1. BaV2O4 [P2_1/m]: DFT (r2SCAN) density 5.27 g/cm³, energy above competing phases 50 meV/atom, cohesive energy 6.02 eV/atom
2. ordered Sr0.5Ca0.5Br2 [P2/c]: DFT (r2SCAN) electronic permittivity by r2SCAN 2.97
3. Nd3Co11B4 [P6/mmm]: DFT (r2SCAN) (remark: 4f moments left out) net magnetic moment 0.55 μB/atom; vs measured: saturation moment per atom 0.678 μB
4. NiTa2Se2S3 [Cmc2_1]: r2SCAN+rVV10 volume 20.8 Å³/atom
5. Ta7Te24I10 [P-1]: r2SCAN+rVV10 volume 33.8 Å³/atom; vs measured: volume 32.85 Å³/atom (296 K, diffraction)
6. PbHfWO6 [Pc]: hybrid DFT (HSE06) calculated least direct gap 4.01 eV, density 9.17 g/cm³, energy above competing phases 113 meV/atom
7. NiPO4 [C2/c]: r2SCAN+rVV10 volume 9.8 Å³/atom
8. CsCuHfSe3 [Cmcm]: r2SCAN+rVV10 density 6.51 g/cm³, energy above competing phases -28 meV/atom, cohesive energy 4.60 eV/atom
9. CaBe2(BO3)2 [P-1]: r2SCAN+rVV10 density 2.83 g/cm³, cohesive energy 6.55 eV/atom
10. fluorite CeO2: DFT (r2SCAN) calculated least direct gap 2.30 eV; vs measured: smallest direct gap 3.27 eV (cubic fluorite, powder, UV-vis absorption)
11. LaScSb [I4/mmm]: r2SCAN+rVV10 volume 28.6 Å³/atom
12. Y7Te8I5 [Cm]: r2SCAN+rVV10 density 4.71 g/cm³, energy above competing phases 56 meV/atom, cohesive energy 4.49 eV/atom
13. TlAuI3 [P2_1/c]: hybrid DFT (HSE06) calculated band gap 0.61 eV
14. SrHfO3 [Imma]: DFT (r2SCAN) calculated least direct gap 4.66 eV; vs measured: SrHfO3 (Pnma): band gap 6.1 eV (film, spectroscopic ellipsometry)
15. Zr6Co23 [Fm-3m]: DFT (r2SCAN) net magnetic moment 1.15 μB/atom
16. Tb7MnI12 [R-3]: r2SCAN+rVV10 (remark: 4f moments left out; the magnetic order is undecided) net magnetic moment 0.10 μB/atom